First-principles data

compound  symmetry  system  observed  functional  remark  result
orthorhombic Ba1 Co1 O2  Cmme, orthorhombic  (010) in-plane biaxial strain of +0.75%  -  hybrid DFT (HSE06)  -  maximum atom-resolved spin moment 2.611 Bohr magnetons
triclinic Cu1 Mn1 O2  P-1, triclinic  +1% uniaxial strain parallel to [100]  unstrained Cu1 Mn1 O2 (triclinic, magnetically ordered, P-1): ordered moment = 3.05 μB (powder, for Mn, earlier neutron diffraction)  WC  -  maximum atom-resolved spin moment 3.454 Bohr magnetons
trigonal H6 Li1 Mn1 Tl2  P-3m1, trigonal  with the lattice vectors of Cs<sub>2</sub>LiMnH<sub>6</sub>  -  hybrid DFT (HSE06)  -  maximum atom-resolved spin moment 1.769 Bohr magnetons
Cr3Zn3O8  R-3m  spins parallel  -  DFT-PBEsol  -  maximum atom-resolved spin moment 2.552 Bohr magnetons; mean density of states in a window of roughly ±0.4 eV centred on E<sub>F</sub> 0.478 states/eV per atom; spin polarization P close to the Fermi level 100 %
trigonal Co1 Ir1 La1 O6  P312, trigonal  P = 8 GPa  -  hybrid DFT (HSE06)  -  maximum atom-resolved spin moment 1.519 Bohr magnetons
tetragonal C4 Cd1 Co1 N4 Se4  I-4, tetragonal  -  -  DFT-PBEsol  -  maximum atom-resolved spin moment 2.256 Bohr magnetons
cubic Br6 Cs2 Fe1 Na1  Fm-3m, cubic  -  -  PBEsol+SOC  not the ground state  maximum atom-resolved spin moment 3.762 Bohr magnetons; maximum magnitude of the site-projected orbital moment 0.068 Bohr magnetons
RbCeS2  R-3m  +4.5% shear strain between [11-20] and [0001]  -  r²SCAN+SOC  -  maximum atom-resolved spin moment 0.975 Bohr magnetons; maximum magnitude of the site-projected orbital moment 0.191 Bohr magnetons
rhombohedral Fe1 Ni2 O6 Ta1  R3, rhombohedral  -  -  hybrid DFT (HSE06)  -  maximum atom-resolved spin moment 4.110 Bohr magnetons
CsRbMgCrH6  P3m1  spins alternating (10-10) planes  -  DFT-PBEsol  -  maximum atom-resolved spin moment 1.491 Bohr magnetons; ΔE vs. ferromagnetic start 1.85 meV per Cr atom
rhombohedral Ag2 Cu4 Ni1  R3m, rhombohedral  -  -  DFT (LDA)  doubtful  maximum atom-resolved spin moment 0.000 Bohr magnetons
tetragonal Sn3 U1  P4/mmm, tetragonal  (110) in-plane biaxial strain of +4.5%  -  DFT-PBEsol  doubtful: the result may have an error that comes from the set-up or the analysis  maximum atom-resolved spin moment 2.029 Bohr magnetons
rhombohedral Cr1 La1 Se3  R-3, rhombohedral  -  -  r²SCAN+rVV10  -  maximum atom-resolved spin moment 3.107 Bohr magnetons
tetragonal oxygen  P4<sub>2</sub>/mnm, tetragonal  P = 4.5 GPa  -  DFT (r2SCAN)  -  maximum atom-resolved spin moment 0.659 Bohr magnetons
NpNi2  R-3m  +0.5% uniaxial strain along [0001]  -  DFT-PBEsol  doubtful: the result may have an error that comes from the set-up or the analysis  maximum atom-resolved spin moment 2.973 Bohr magnetons
triclinic C<sub>10</sub>H<sub>12</sub>Br<sub>2</sub>CuN<sub>4</sub>O<sub>2</sub>  P-1, triclinic  -  -  DFT (LDA)  -  maximum atom-resolved spin moment 0.443 Bohr magnetons
tetragonal Fe2 Mg2 O1 Te3  P-4m2, tetragonal  up-up-down-down spin configuration  -  N12  -  maximum atom-resolved spin moment 2.568 Bohr magnetons; total energy with respect to the ferromagnetically initialised state -88.76 meV per Fe atom
tetragonal Mn1 Mo7  P4/mmm, tetragonal  -  -  v2-sregTM  doubtful: the run may have ended in a false, metastable or unconverged electronic or spin state  maximum atom-resolved spin moment 2.286 Bohr magnetons
triclinic B1 Cr1 F6 In1  P1, triclinic  all spins aligned parallel  -  LDA+U  -  maximum atom-resolved spin moment 3.779 Bohr magnetons
tetragonal Cr1 Mo1 O8 Sm2  I-4m2, tetragonal  -  -  HISS  -  maximum atom-resolved spin moment 4.920 Bohr magnetons
tetragonal potassium manganese fluoride  I4/mcm, tetragonal  -  KMnF3 (Pnma): ordered moment = 4.8 μB (for Mn, 10 K, neutron powder diffraction)  hybrid DFT (HSE06)  not the ground state  maximum atom-resolved spin moment 4.651 Bohr magnetons
Ni2VPO7  Cm  spins parallel  -  DFT (r2SCAN)  -  maximum atom-resolved spin moment 1.620 Bohr magnetons
monoclinic Hf1 Mo1 Se3 Te1  Pm, monoclinic  -  -  HSE03  -  maximum atom-resolved spin moment 1.962 Bohr magnetons
CaIrO3-type manganese metagermanate  -  -  MnGeO3 (orthopyroxene (enstatite type), Pbca): ordered moment = 4.37 μB (for Mn, 1.1 K, first Mn sublattice, neutron diffraction), magnetic anisotropy constant = 0.0043 MJ/m³ (K1 within the (100) plane, antiferromagnetic state)  DFT-PBEsol  not the ground state  maximum atom-resolved spin moment 4.447 Bohr magnetons; MAE (positive for easy axis) 0.005 meV/atom; MCA energy density (+ easy axis, − easy plane) 0.090 MJ/m³; orbital moment of the most magnetic element 0.000 Bohr magnetons